DFT results

| Compound | Symmetry | System | Method | Result | expt. |
|---|---|---|---|---|---|
| LiAuI$_2$ | #154 | - | r2SCAN+rVV10 | enthalpy of formation -0.7 eV atom⁻¹ | - |
| MgCrO$_4$ (magnesium chromate) | #216 | spin-paired calculation | PBE | density 1.62 g cm⁻³; atomisation energy per atom 5.15 eV atom⁻¹ | - |
| MgPuO$_2$(OH)$_4$·2H$_2$O | #12 | - | r2SCAN+rVV10 | enthalpy of formation -1.7 eV atom⁻¹ | - |
| Cs$_2$CaH$_4$ | #139 | - | r2SCAN+rVV10 | density 3.24 g cm⁻³; energy above the convex hull of competing phases -4 meV/atom; atomisation energy per atom 2.35 eV atom⁻¹ | - |
| NaLuW$_2$O$_8$ (sodium lutetium tungstate) | #82 | - | PBEsol | calculated E$_g$^dir 3.66 eV | - |
| Sc$_3$Al$_2$N$_4$ | #164 | - | r2SCAN | bulk modulus B$_0$ 184 GPa | - |
| BeGeV2O8 | P-4 | - | r2SCAN | enthalpy of formation -2.4 eV atom⁻¹ | - |
| CsI (cesium iodide) | #194 | - | HSE06 | calculated VBM–CBM gap 4.7 eV | CsI (Pm-3m): band gap = 6.2 eV |
| ordered Cs$_{0.5}$Li$_{0.5}$MnAs | #129 | - | r2SCAN+rVV10 | net magnetization 0.0 Bohr magnetons per atom | - |
| BiBO$_3$ (bismuth orthoborate) | #182 | - | r2SCAN+rVV10 | enthalpy of formation -2.0 eV atom⁻¹ | - |
| BaB$_2$O$_4$ (BBO) | #19 | - | DD-r2SCANH with spin-orbit coupling | calculated VBM–CBM gap 8.9 eV | BaB2O4 (β, R3c): band gap = 6.43 eV (single crystal, 298 K, direct) |
| LaSeS | #14 | - | HSE06 | calculated E$_g$^dir 1.55 eV | - |